First-principles data

When IO₆PtRb [P312, No. 149] (fixed KPtO₆I cell) is calculated with r2SCAN meta-GGA, the calculated smallest direct gap is 2.538 eV.

When NbO₆Pb₂Sc [Amm2, No. 38] is calculated with HSE06 hybrid DFT, the calculated smallest direct gap is 3.854 eV. Experimentally, NbO6Pb2Sc (alloy, Pm-3m) has a band gap of 3.2 eV (optical absorption edge).

We ran RS-DDH on Ba₂O₅Sc₂ [Pbam, No. 55] (pressure: 6 GPa) and found that its calculated smallest direct gap is 4.938 eV and its median energy of the optical transitions is 10.68 eV.

We ran GW (G₀W₀@LDA) on CuLiO₄Sr₂ [P4/mmm, No. 123] and found that its calculated smallest direct gap is 2.369 eV.

When Ba₂Bi₄CaNa₄Sr [C2/m, No. 12] is calculated with HSE06 hybrid DFT, the calculated smallest direct gap is 0.508 eV and the hole mass (harmonic mean over directions) is 0.105 m_e.

When Ag₂O₃Si [P2₁2₁2₁, No. 19] (uniaxial strain ε = +0.8% along [010]) is calculated with HSE06 hybrid DFT, the calculated smallest direct gap is 2.075 eV.

When rhombohedral AgBiSe2 [R-3m] (at 6 GPa) is calculated with HSE06 hybrid DFT, the calculated smallest direct gap is 1.409 eV and the median energy of the optical transitions is 3.184 eV.

We ran DD-r2SCANH on CO2 [Pnma] and found that its calculated smallest direct gap is 12.11 eV.

We ran DD-PBE0 on Mg2ScSbO6 [R3] and found that its calculated smallest direct gap is 6.482 eV.

We ran r2SCAN meta-GGA on ordered Cd₀.₅Zn₀.₅Se [P3m1, No. 156] (fixed CdZnS₂ cell) and found that its calculated smallest direct gap is 1.565 eV. Experimentally, unstrained Cd0.5Zn0.5Se (alloy, F-43m) has a band gap of 2.1 eV (experimental value quoted from Adachi's 2009 compilation).

We ran HSE06+D3 on C₁₄H₄S₁₂ [P1̄, No. 2] (pressure: 4 GPa) and found that its calculated smallest direct gap is 1.627 eV.

We ran LDA (VWN) on O₆SnSrTe [P312, No. 149] and found that its calculated smallest direct gap is 2.893 eV.

We ran evGW0@PBEsol on ordered Mg₀.₅Zn₀.₅S [P4̄m2, No. 115] and found that its calculated smallest direct gap is 4.220 eV.

We ran HSE06 hybrid DFT on Cu4CdHgBr8 [Amm2] and found that its calculated smallest direct gap is 1.601 eV and its median energy of the optical transitions is 7.822 eV.

We ran WC on rhombohedral Ba₂BiO₆Ta (pressure: 4 GPa) and found that its calculated smallest direct gap is 2.451 eV. As measured, Ba2BiO6Ta (R-3) has a band gap of 3.2 eV (film, 40 nm, optical absorption).

We ran MS-PBEl on NbRu₃Si₂V [R3m, No. 160] (biaxially strained by +2% in the (0001) plane) and found that its calculated smallest direct gap is 0.747 eV.

We ran HSE06 hybrid DFT on Ti4Ru6Bi2SbAs [Cm] (-1% biaxial strain in the (001) plane) and found that its calculated smallest direct gap is 0.838 eV.

When zinc-blende Si₀.₅Sn₀.₅ is calculated with HSE06 hybrid DFT, the calculated smallest direct gap is 1.444 eV and the hole mass (harmonic mean over directions) is 0.128 m_e.

When LiNbO3-type MgO₃Ti [R3c, No. 161] ((0001) plane strained biaxially by +2%, remaining dimensions unchanged) is calculated with HLE16, the calculated smallest direct gap is 3.370 eV. In experiments on unstrained MgO3Ti (geikielite, R-3), the band gap is 3.7 eV.

When C₈H₁₂N₄ [P1̄, No. 2] (uniaxial strain ε = +1.2% along [001]) is calculated with rVV10, the calculated smallest direct gap is 3.008 eV.

We ran rVV10 on Sc2BiSbS6 [Cm] (on the lattice of Sc2BiSbSe6) and found that its calculated smallest direct gap is 1.403 eV.

We ran HSE06 hybrid DFT on Al6BAs7 [R3m] (+2.25% biaxial strain in the (0001) plane, other dimensions held) and found that its calculated smallest direct gap is 0.941 eV, its energy relative to the unstrained cell is 12.74 meV/atom and its mean in-plane stress, positive in tension is 3.963 GPa.

We ran HSE06 hybrid DFT on AcLi₂NaSb₂ [P3̄m1, No. 164] and found that its calculated smallest direct gap is 1.449 eV and its hole mass (harmonic mean over directions) is 0.262 m_e.

We ran HSEsol on GaIn₃O₁₆Ta₄ [C2, No. 5] (fixed In₃GaV₄O₁₆ cell) and found that its calculated smallest direct gap is 5.768 eV.